Al1 N2 Zr7 (Fm-3m) | DFT-r2SCAN | near-Fermi-level density of states (DOS, window half-width ≈ 0.2 eV): 0.833 states/eV per atom | polycrystalline shear modulus in the Voigt-Reuss-Hill approximation: 62.72 GPa | E_VRH: 164.4 GPa | C11: 225.7 GPa | C12: 104.2 GPa | C44: 64.07 GPa
Al2 S1 Sn1 (I-42d) | LAK | E_f: -0.3 eV atom⁻¹
Cd1 Hg3 Te7 Zn3 (R3m), +2.4% biaxial strain in the (0001) plane, other dimensions held | SG4 | strain energy Es: 10.26 meV per atom | mean in-plane stress σ∥ (positive = tensile): 2.145 GPa
C4F6 (R-3m), +3% biaxial strain in the (0001) plane | rVV10 | theoretical E_gap: 5.9 eV
Rh1 Sn4 (P3121), at 0.5 GPa | DFT-PBEsol | near-Fermi-level density of states (DOS, window half-width ≈ 0.4 eV): 0.333 states/eV per atom
Ag2 Ge1 O4 Pb1 (P-6m2) | PET-OMat-S (machine-learned potential) (remark: without LO-TO splitting) | highest Γ-point phonon frequency: 709 cm^-1
Al1 Fe2 Ti1 (P4/mmm) | DFT (LDA) | volume: 12 Å3/atom
Mg1 Pd5 Sn1 (P4/mmm) | HISS | near-Fermi-level density of states (DOS, window half-width ≈ 0.2 eV): 0.334 states/eV per atom
ZrS2 (zirconium disulphide) (R-3m) | rev-vdW-DF2 | volume: 23 Å3/atom
Al2 Cr1 Ga1 (I4/mmm) | DFT-PBEsol | magnetization M: 0.0 μB per atom
Mg1 Pb4 S3 Se2 (R3m) | DFT-HSE06 | CBM effective mass: 0.88 m_e
Ag1 Ga1 Pd1 Pt1 (P4mm) | DFT-r2SCAN | bulk modulus B: 159 GPa
Ba2IrPdO6 (Fm-3m) | CHGNet 0.3.0 (machine-learned potential) | bulk modulus B: 104 GPa
CCl2F2 (Freon 12) (Fdd2) | DD-r²SCANH | theoretical smallest valence-to-conduction band gap at the same k-point: 10.24 eV
C2 F3 N1 (P21/c), at 1.5 GPa | r²SCAN+rVV10+SOC | volume: 12 Å3/atom
LaLu2TaO7 (Cmcm), +1.5% biaxial strain in the (001) plane | SCAN+rVV10 | optical absorption threshold at 10 per micron: 4.641 eV | spectral reflectance at 589 nm: 13.84 % | RI at 589 nm: 2.185 | extinction coefficient at 589 nm: 0.000 | RI at 193 nm: 2.405 | extinction coefficient at 193 nm: 0.933
Al3 Ga4 N7 (R3m) | DFT-HSE06 | a: 2.923 angstrom | c-axis lattice parameter: 50.18 angstrom | crystal density: 6.144 g cm⁻³ | mean NN distance: 2.059 angstrom
Mg2 Pd1 Pt9 (P4/mmm) | DFT-r2SCAN | volume: 15 Å3/atom
Cd1 Li2 Si1 Te4 (I-42m) | AM05 (remark: doubtful) | CBM effective mass: 0.16 m_e
Fe3 Ga2 Re3 (Pmmm), on the lattice of Mn3Fe3Ga2 | DFT-PBEsol | near-Fermi-level density of states (DOS, window half-width ≈ 0.2 eV): 1.111 states/eV per atom | spin polarization near the Fermi level: -21.77 % | highest spin magnetic moment among all atomic sites: 1.761 Bohr magnetons
Au4 V1 (C2/m) | HSE12s | near-Fermi-level density of states (DOS, window half-width ≈ 0.4 eV): 0.237 states/eV per atom | highest spin magnetic moment among all atomic sites: 2.589 Bohr magnetons; vs measured: Au4 V1 (I4/m): ordered moment 1 μB (for V, pulsed-field magnetization)
SiTe2 (silicon ditelluride) (P21/c) | TPSS | CBM effective mass: 0.81 m_e
Co2 Fe2 Mn3 (R3m) | SevenNet-0 (machine-learned potential) | C44: 75.25 GPa | Poisson's ratio (Voigt–Reuss–Hill average): 0.353 | isotropic aggregate VP: 6.620 km/s | transverse wave speed cT in a polycrystalline solid: 3.158 km/s | θD from elastic constants: 479.4 K
Cd5HgSTe5 (Pmm2) | r²SCAN+D3(BJ) (remark: doubtful: it includes the strain energy of another functional's geometry) | E_f: -0.5 eV atom⁻¹